First-principles data

formula; symmetry; case; functional; remark; highest optical phonon frequency at Γ [cm⁻¹]; measured
CaLaCoGa; F-43m, no. 216; -; r²SCAN; "not the ground state; without LO-TO splitting"; 183; -
ordered ZrSe1.5Te0.5; P3m1, no. 156; lattice fixed to that of Pt2Se3Te; rVV10; without LO-TO splitting; 238; -
ZrRuRhGa; F-43m, no. 216; -; BEEF-vdW; without LO-TO splitting; 205; -
BaCdIn3; I-4m2, no. 119; [100] axis strained uniaxially by -2%; r²SCAN; without LO-TO splitting; 158; -
LiIBr2; P63/mmc; -; r²SCAN; without LO-TO splitting; 257; -
Cr3Si-type trimolybdenum silicide; -; lattice fixed to that of Ti3Si; r²SCAN; without LO-TO splitting; 298; -
NiAs-type magnesium selenide; P6_3/mmc, no. 194; -0.75% (0001) biaxial strain; PBEsol; without LO-TO splitting; 371; -
Ba3SnO; Imma, no. 74; -; MACE-MPA-0 (machine-learned potential); without LO-TO splitting; 262; -
Nb2RuNi; P4/mmm; -; HISS; without LO-TO splitting; 263; -
zirconium disilicide; Cmcm, no. 63; -3% (001) biaxial strain; LDA; without LO-TO splitting; 454; -
ordered PbHf0.5Zr0.5O3; P1, no. 1; under 3 GPa; HSE06; without LO-TO splitting; 807; -
CaZnGa3; I-4m2, no. 119; -; PET-MAD-S 1.6 (machine-learned potential); without LO-TO splitting; 245; -
YGe2NbO8; I-4, no. 82; -; PET-MAD-S 1.6+D3(BJ) (machine-learned potential); without LO-TO splitting; 790; -
GeSi7C2; R3m; -; MACE-MPA-0 (machine-learned potential); without LO-TO splitting; 620; -
sphalerite zinc telluride; -; -0.5% (001) biaxial strain; PBEsol; without LO-TO splitting; 183; unstrained ZnTe (zinc blende, F-43m): highest zone-centre phonon 177 cm⁻¹ (single crystal, 300 K, off-resonance Raman)
NiGaP; F-43m, no. 216; -; AM05; without LO-TO splitting; 233; -
rock-salt magnesium oxide; -; applied [001]–[110] shear of +4.5%; PBEsol; without LO-TO splitting; 389; unstrained MgO (rocksalt, Fm-3m): highest zone-centre phonon 396 cm⁻¹ (single crystal, 300 K, infrared spectroscopic ellipsometry)
Cd3PbTe4; Pmm2, no. 25; -; PBEsol; without LO-TO splitting; 148; -
CaAuLi; Imm2, no. 44; under 1.5 GPa; HSE06; without LO-TO splitting; 375; -
LaCu2Si; R-3m, no. 166; -; r²SCAN; without LO-TO splitting; 330; -
VPt; Pm-3m, no. 221; -; HSE06; without LO-TO splitting; 158; -
Pt3RhCu2Al6; I4mm, no. 107; +2% (001) biaxial strain; PBEsol; without LO-TO splitting; 345; -
NaIrTe2; P63/mmc; +1.5% biaxial strain in the (0001) plane; r²SCAN; without LO-TO splitting; 175; -
IrSF; P3m1, no. 156; under 2 GPa; HSE06+D3; without LO-TO splitting; 477; -
Al4Te3SeAt4; P1; -; r2SCAN+D3(BJ); without LO-TO splitting; 392; -
Rb2ZrCl4Br2; I4/m, no. 87; -; PBEsol; without LO-TO splitting; 305; -
LiBa2AgBr6; R3, no. 146; -; r²SCAN; without LO-TO splitting; 213; -
CaCo2SiSb; I4mm, no. 107; -2.4% (001) biaxial strain; r²SCAN; without LO-TO splitting; 412; -
Hf2W; C2/m, no. 12; -; PET-OMat-S (machine-learned potential); without LO-TO splitting; 167; -
AgPdZn2; P4/mmm; -; PBEsol; without LO-TO splitting; 206; -
Y3CuAl3Ge2; P-62m, no. 189; -; PBEsol; without LO-TO splitting; 312; -
TiIrGeSi; P4mm; -; HSE06; without LO-TO splitting; 384; -